| compound | symmetry | case | theory | remark | result | experimental value |
|---|---|---|---|---|---|---|
| Nb2TiSiC4 | P3m1 | +0.8% uniaxial strain along [11-20] | SevenNet-l3i5 (machine-learned potential) | - | lowest zone-center optical phonon frequency (negative if imaginary) 83.89 cm-1 | - |
| tetragonal yttrium niobate | - | - | PBEsol | - | lowest zone-center optical phonon frequency (negative if imaginary) 102.0 cm-1 | - |
| Co7Al2 | P-3m1 | - | PBEsol | - | elastic stiffness coefficient c33 395.9 GPa; elastic stiffness coefficient c44 70.81 GPa; maximum site-projected spin moment 1.664 Bohr magnetons; ν_VRH 0.346; polycrystalline P-wave velocity 6.188 km s⁻¹; shear sound speed (polycrystalline) 2.999 km s⁻¹ | - |
| Hf5Pd3 intermetallic | P4/mmm | - | SevenNet-0 (machine-learned potential) | - | Voigt–Reuss–Hill shear modulus 25.42 GPa; aggregate Young's modulus Y (VRH) 72.22 GPa; elastic stiffness coefficient c11 177.6 GPa; elastic stiffness coefficient c12 137.0 GPa; elastic stiffness coefficient c13 137.4 GPa; elastic stiffness coefficient c33 184.3 GPa | - |
| rubidium iodide (RbI) | P6_3/mmc | - | PET-OMAD-S (machine-learned potential) | - | Voigt–Reuss–Hill shear modulus 4.28 GPa; aggregate Young's modulus Y (VRH) 11.35 GPa; E − E_rocksalt 17.49 meV/atom; ν_VRH 0.327; polycrystalline P-wave velocity 2.137 km s⁻¹; shear sound speed (polycrystalline) 1.084 km s⁻¹ | RbI (Fm-3m): shear modulus = 4.9 GPa (polycrystal, 298 K), longitudinal speed of sound = 2.25 km/s (at 298 K), transverse speed of sound = 1.198 km/s (298 K); RbI (NaCl structure, Fm-3m): Young's modulus = 13.04 GPa (polycrystal, 298 K, Voigt-Reuss-Hill average of single-crystal constants, from single-crystal elastic constants); RbI (rock salt, Fm-3m): Poisson's ratio = 0.298 (300 K, Hill average of measured single-crystal constants, ultrasonic pulse) |
| rubidium iron telluride RbFeTe2 | C2/c | - | PBEsol | - | shear sound speed (polycrystalline) 1.194 km s⁻¹; θD from elastic constants 124.3 K | - |
| yttrium molybdenum oxide YMoO3 | Pnma | +2.4% [001] uniaxial strain, lateral dimensions fixed | HSE06 | not the ground state | calculated E_gap 1.76 eV | - |
| Be2Li3NaSTe3 | Cm | - | r²SCAN | - | electron effective mass 0.75 m₀ | - |
| copper gold iodide Cu3AuI4 | P-43m | - | HSE06 | - | calculated E_gap 2.00 eV | - |
| sodium cesium niobium oxide Na2CsNbO4 | I-42m | (001) plane strained biaxially by -3%, remaining dimensions unchanged | PBEsol | without LO-TO splitting | highest-frequency Γ mode without LO–TO splitting 816 cm-1 | - |
| Pt4S5Se3 | Pm | - | optB88-vdW | doubtful: the gap is so narrow that the bands may be inverted | reciprocal of the direction-averaged inverse hole effective mass 0.893 m₀ | - |
| Al4As3GaNP | Cm | - | r²SCAN | - | electron effective mass 0.17 m₀ | - |
| F2PdS6 | C2/m | - | r2SCAN+rVV10 | without LO-TO splitting | highest-frequency Γ mode without LO–TO splitting 542 cm-1 | - |
| D022 Pd3Ta | I4/mmm | +3.6% axial strain in the [100] direction | r²SCAN | without LO-TO splitting | highest-frequency Γ mode without LO–TO splitting 208 cm-1 | - |
| AsGeV | I4mm | - | r²SCAN | without LO-TO splitting | highest-frequency Γ mode without LO–TO splitting 246 cm-1 | - |
| NbAuPd intermetallic | Cmme | - | SevenNet-0 (machine-learned potential) | - | lowest zone-center optical phonon frequency (negative if imaginary) 49.00 cm-1 | - |
| La6MnZnN2 | I4/mmm | +2.4% biaxial strain in the (110) plane | TM | - | density of electronic states g(E) within roughly 0.2 eV on either side of the Fermi level 0.937 states/eV per atom; spin polarization ratio near the Fermi energy -3.63 %; maximum site-projected spin moment 3.820 Bohr magnetons | - |
| NbCoMo4 | Cmm2 | +2.4% biaxial strain in the (001) plane, other dimensions held | PBEsol | without LO-TO splitting | highest-frequency Γ mode without LO–TO splitting 251 cm-1 | - |
| francium copper bromide Fr4CuBr3 | Cmmm | - | HSE06 | - | lowest zone-center optical phonon frequency (negative if imaginary) 19.94 cm-1 | - |
| potassium strontium phosphide KSrP | R-3m | - | PET-OMat-S (machine-learned potential) | - | lowest zone-center optical phonon frequency (negative if imaginary) 81.29 cm-1; average lattice thermal conductivity at 300 K 1.541 W/m·K; in-plane (⊥ c) lattice thermal conductivity at 300 K 1.319 W/m·K; c-axis phonon thermal conductivity κph at T = 300 K 1.985 W/m·K; Tr(κL)/3 at 300 K with zero isotopic mass variance 1.544 W/m·K | - |
| BaCdPt2Al intermetallic | I-4m2 | - | HSEsol | - | density of electronic states g(E) within roughly 0.2 eV on either side of the Fermi level 0.365 states/eV per atom | - |
| CdHfN2 | R-3m | -0.8% biaxial strain in the (0001) plane | PBEsol | - | energy difference ΔE with respect to the unstrained lattice 2.199 meV/atom; average of the two in-plane principal stresses (tension taken as positive) -3.565 GPa | - |
| AsBrCdS2 | C2/m | - | rMS-RPBEl | doubtful: it relaxed to a cell whose proportions differ from the given one's by over 8% | V/N 28.1 Å^3/atom | - |
| S2Se6Sn2WZr | C2/m | - | r2SCAN+D3(BJ)-ATM | - | formation energy from the elements -0.68 eV atom⁻¹ | - |